Simulation summary

[DFT (r2SCAN)] Mn2Pd3 (I4/mmm): ρ = 9.63 g/cc, decomposition energy (negative if stable) = 18 meV per atom, cohesion energy = 4.23 eV per atom, density of states at the Fermi level = 0.28 per eV per atom
[hybrid DFT (HSE06)] Ba4HfSb4 (No. 218): calculated direct band gap = 1.52 eV, calculated band gap with SOC = 1.35 eV
[r2SCAN+rVV10] KCaCl3 (Pnma): bulk elastic modulus = 27 GPa
[DFT (r2SCAN)] K2NaFeO3 (P-1): ρ = 3.06 g/cc, decomposition energy (negative if stable) = 29 meV per atom, cohesion energy = 3.92 eV per atom
[r2SCAN+rVV10] layered perovskite Ca3Ti2O7: rigidity modulus = 81 GPa, Young's modulus of elasticity = 209 GPa
[RPBE] K2Zn5As4(100) surface (No. 63) (remark: on (100), C next to Zn, O to As and K): RPBE energy of CO2 fragments coadsorbed on neighboring sites = 1.85 eV
[DFT (r2SCAN)] palladium monosilicide (No. 129): bulk elastic modulus = 165 GPa
[DFT (r2SCAN)] In15AlSb16 (Cm), (010) surface: surface energy γ = 0.39 J/m2
[the study of a defect (r2SCAN+rVV10, against HSE06's band edges)] high-temperature germanium disulfide, Cu replacing Ge (Cu_Ge): formation energy of the defect with the Fermi level at mid-gap, under growth conditions that favour it = 2.10 eV
[DFT (r2SCAN)] Ba3Y2O6 (I4/mmm), (101) surface: surface energy γ = 0.66 J/m2
[hybrid DFT (HSE06)] AgAlGeTe4 (No. 82): calculated band-gap energy = 1.23 eV
[DFT (r2SCAN)] HfVN2 (No. 194): average volume per atom = 10.7 Å3/atom
[DFT (r2SCAN)] Tb4PTe3 (Cmmm): bulk elastic modulus = 70 GPa
[r2SCAN+rVV10] Hg3Cd8MoTe12 (P1), (111) surface: surface energy γ = 0.35 J/m2
[optB88-vdW] MnSn2I6 (No. 162) (remark: the magnetic order is undecided): total magnetic moment per atom = 0.56 μB/atom
[r2SCAN+rVV10] ErPdIn (P-62m): elongation of the equilibrium crystal shape = 1, flatness of the equilibrium crystal habit = 1.07, Wulff area fraction of the main facet family = 47 %, weighted surface energy of the Wulff shape = 1.45 J/m2, formation energy at a particle size of 5 nm = -0.684 eV per atom, sphericity of the equilibrium crystal shape = 0.96
[B3LYP] Cd11Pt(CN2)12 (No. 12): ρ = 4.84 g/cc, decomposition energy (negative if stable) = 187 meV per atom
[DFT (r2SCAN)] NdNi6Ge4 (No. 187), Ni self-interstitial (Ni_i) (remark: 4f moments left out): binding energy Eb of one inserted Ni atom = -2.03 eV, relaxation volume of one Ni interstitial = 13.8 Å³, Δμ_tot of the cell upon incorporation of a single Ni atom = 0.00 Bohr magnetons
[DFT (r2SCAN)] Ti4Cr2Ge5 (No. 72): total magnetic moment per atom = 0.00 μB/atom
[DFT (r2SCAN)] Cu5Si2 (Cmcm), (191) surface: vacuum work function = 4.62 eV
[DFT (r2SCAN)] Sc3SiS2 (C2/m): rigidity modulus = 64 GPa, Young's modulus of elasticity = 157 GPa
[r2SCAN+U] LiMnP3O9 (P-6c2): ΔEf = -2.42 eV per atom
[DFT (r2SCAN)] Ga4GeSb2Te(102) surface (No. 121): surface energy γ = 0.59 J/m2
[DFT (r2SCAN)] YCuAl (No. 189): total magnetic moment per atom = 0.00 μB/atom
[HSEsol] MgCd3Zn8Te12 (No. 1): total magnetic moment per atom = 0.00 μB/atom
[DFT (r2SCAN)] Ti6TlSn (Pm-3): calculated band-gap energy = 0.00 eV
[an optimally tuned hybrid (PBE-based)] AgCd2GaS4 (No. 121): tuned short-range Fock exchange fraction α = 28.9 %, spread Ω of the Wannier function used in the optimal tuning = 2.57 Å²
[the study of doping limits (r2SCAN, against HSE06's band edges)] Cu3VSe2S2 (No. 35): EC − EF at the n-type doping limit = -0.01 eV, VBM-referenced Fermi energy at the hole-doping limit = -0.60 eV, larger of the n-type and p-type doping limits = -0.01 eV
[DFT (r2SCAN)] La2Pt4In3 (C2/m): bulk elastic modulus = 97 GPa
[DFT (r2SCAN)] CsAg2BiS3 (P21/c), (100) surface: E_vac − E_VBM = 5.19 eV
[hybrid DFT (HSE06)] strontium metaborate (No. 60): average volume per atom = 12.4 Å3/atom [expt.: volume 12.26 Å³/atom (293 K, diffraction)]
[DFT (r2SCAN)] FeNiSb4 (No. 14): total magnetic moment per atom = 0.00 μB/atom